{"compound": "MgZnSe2", "space_group": "P3m1", "method": "PBEsol", "static k value": 8.8}
{"compound": "rock salt lithium bromide", "method": "PBE", "static k value": 17.3, "measured": "static permittivity 13.2 (single crystal, 293 K, at 1 kHz)"}
{"compound": "alpha-cristobalite GeO2", "space_group": "P41212", "method": "PBE", "static k value": 5.7, "measured": "GeO2 (P42/mnm): static permittivity 14.5 (single crystal, in the basal plane, infrared reflectance)"}
{"compound": "In2TeS2", "space_group": "Cc", "method": "PBEsol", "remark": "doubtful", "static k value": 13.3}
{"compound": "ScIn3O6", "space_group": "R3", "method": "PBEsol", "static k value": 14.4}
{"compound": "rock salt rubidium fluoride", "space_group": "Fm-3m", "method": "PBEsol", "static k value": 7.0, "measured": "static permittivity 6.59 (NaCl structure, 350 K)"}
{"compound": "CsRbH2", "space_group": "P4/mmm", "method": "PBEsol", "static k value": 10.8}
{"compound": "Al6As4SbP", "space_group": "Cm", "method": "PBE", "static k value": 11.9}
{"compound": "Ga4Al2PN5", "space_group": "C2", "method": "PBEsol", "remark": "doubtful", "static k value": 11.4}
{"compound": "TiSiN2O", "space_group": "Cc", "method": "PBEsol", "static k value": 9.0}
{"compound": "B1 sodium bromide", "method": "PBEsol", "static k value": 6.5, "measured": "static permittivity 5.99 (NaCl structure)"}
{"compound": "Zn2Ge2AsP3", "space_group": "C2", "method": "r2SCAN+D3(BJ)", "static k value": 12.6}